Calculated properties

[optB88-vdW] InU (P4/mmm): electronic density of states near the Fermi level (within about 0.2 eV) = 1.752 states/eV per atom, average band velocity magnitude at EF = 2.502 10⁵ m/s, spin polarization near EF = 33.24 %
[DFT (PBEsol)] BiNbO6Pb2 (C2/m): crystallographic density Dx = 9.099 g/cm³, average nearest-neighbour interatomic distance = 2.125 angstrom, cell length a = 10.06 angstrom, cell length b = 5.863 angstrom, unit-cell parameter c = 6.091 angstrom, conventional-cell β = 124.4 degrees
[optB88-vdW] CGe3Si4 (P3m1): electronic density of states near the Fermi level (within about 0.2 eV) = 0.124 states/eV per atom
[SCAN] Sr2InAg4Ga3 (P-4m2) (remark: doubtful): optical reflectivity at a wavelength of 589 nm = 75.34 %, k at 589 nm = 4.163
[DFT (r2SCAN)] TiCo4Ge3 (I4/mmm), at 9 GPa (remark: doubtful): average volume per atom = 12 Å³ per atom
[optB86b-vdW] zinc-blende InP (F-43m): average volume per atom = 26 Å³ per atom; vs experiment: volume 25.27 Å³/atom (diffraction)
[DFT (PBEsol)] Mn3Ru5 (I4/mmm) (remark: not the ground state): E_f = 0.1 eV per atom
[hybrid DFT (HSE06)] ordered ZrAs0.25P0.75 (Pm-3m) (remark: doubtful: it includes the strain energy of another functional's geometry): E_f = -1.4 eV per atom